Computed values

Formula, Space group, Case, Method, Remark, Highest-frequency Γ mode without LO–TO splitting [1/cm], observed
ordered Cd0.5Hg0.5S0.5Te0.5, Pmm2, -, DFT (LDA), without LO-TO splitting, 247, -
GdInO3 (gadolinium indate), C2/m, -, SevenNet-l3i5 (machine-learned potential), without LO-TO splitting, 608, "GdInO3 (P63cm): highest zone-centre phonon 607 cm⁻¹ (powder, Raman scattering)"
Ta2Te5, I4/mmm, -, DFT-PBEsol, without LO-TO splitting, 242, -
SnMgGe2O7, C2, -, MACE-MPA-0 (machine-learned potential), without LO-TO splitting, 911, -
Rb2PtCl4 (rubidium tetrachloroplatinate), P4/mmm, fixed Cs2PtCl4 cell, DFT-PBE, without LO-TO splitting, 310, -
TiTaRu2, P4/mmm, -, DFT-PBEsol, without LO-TO splitting, 274, -
anti-CdCl2-type cesium oxide, R-3m, -2.25% biaxial (0001) strain at constant perpendicular cell length, DFT (r2SCAN), without LO-TO splitting, 295, -
ZnCuO2, R3m, -, DFT-PBE, without LO-TO splitting, 481, -
Hf2LaKO6, P4/mmm, -, DFT-PBEsol, without LO-TO splitting, 785, -
Lu3NTe3, P-62m, -, DFT-PBE, without LO-TO splitting, 639, -
rock-salt NaBr, Fm-3m, "+3% uniaxial strain along [001], other dimensions held", SevenNet-0 (machine-learned potential), without LO-TO splitting, 121, "NaBr (Fm-3m): highest zone-centre phonon 135 cm⁻¹ (film, far-infrared transmission)"
TiZrCN, P4/mmm, -, DFT (r2SCAN), without LO-TO splitting, 597, -